Within HSE, antifluorite Li₂Te (+1.2% axial strain in the [111] direction) is found to have a calculated energy gap of 3.74 eV.

C (R3̄m) (-4.5% equibiaxial strain in (0001)) was studied in GFN1-xTB (tight binding), where its calculated energy gap equals 0.00 eV. In the lab, unstrained C (diamond, Fd-3m) shows a band gap of 5.6 eV.

Within WC, O3-LiCoO₂ (-3% equibiaxial strain in (101̄0)) is found to have a me* of 1.50 mₑ.

Within GGA-PBEsol, NiAs-type SnCu is found to have a ρ0λ within the basal plane of 8.439 10⁻¹⁶ Ω m² and a ρ0λ along c of 10.37 10⁻¹⁶ Ω m².

delafossite CuAlO2 (R-3m) (at 2 GPa) was studied in GGA-PBEsol (remark: without LO-TO splitting), where its top zone-centre optical mode equals 763 cm-1. In the lab, CuAlO2 (delafossite 3R, R-3m) at ambient pressure shows a highest zone-centre phonon of 773 cm⁻¹ (powder, 300 K, Raman spectroscopy).

Within GGA-PBEsol, TiAgCuRu (P4mm) is found to have an elastic constant C13 of 121.0 GPa, an elastic constant C33 of 248.3 GPa, an elastic constant C44 of 70.18 GPa, an intraband plasma frequency ωp (isotropic average) of 3.315 eV, a free-carrier plasma energy in the ab plane of 3.120 eV and a ħω_p,c of 3.674 eV.

Within GGA-PBEsol, AlB2-type HfB₂ is found to have a B0 of 266 GPa. As measured, it has a bulk modulus of 210 GPa (298 K, derived from measured Young's and shear moduli; common value for TiB2, ZrB2 and HfB2).

Within GGA-PBEsol, ordered Ga₀.₅Al₀.₅P (I4̄2d) is found to have an average volume per atom of 20.3 A^3/atom.